Computed values

| Formula | Space group | Method | E_f [eV atom⁻¹] | experiment |
|---|---|---|---|---|
| Gd2Ni7 | R-3m | DFT-r2SCAN | -0.31 | - |
| Ga1 Sn3 Zr5 | P63/mcm | DFT-r2SCAN | -0.72 | - |
| Re1 Ta1 Te4 | Pmma | DFT-PBE | -0.20 | - |
| Na3AgCoO4 | P1 | DFT-r2SCAN | -1.18 | - |
| Ga1 Y1 | I41/amd | DFT-PBE | -0.67 | Ga1 Y1 (Cmcm): formation enthalpy -140 kJ/mol, or -0.74 eV/atom (powder, high-temperature direct synthesis calorimetry) |
| MnNiSn4 | I4/mcm | r2SCAN+rVV10 | -0.02 | - |
| δ-TiH2 | Fm-3m | DFT-PBE | -0.49 | formation enthalpy -144.4 kJ/mol (powder, experimental value quoted from a compilation) |
| K2 Mn3 S4 | Ibam | DFT-PBE | -0.94 | - |